First-principles data

HSE06@PBE predicts that cubic barium stannate (Pm-3m) has a calculated smallest direct gap of 2.983 eV. Experiment gives it a smallest direct gap of 3.1 eV (cubic perovskite, single crystal, optical transmission).
DFT (r2SCAN) predicts that ZrTi3O8 (P3m1) has a calculated smallest direct gap of 3.985 eV.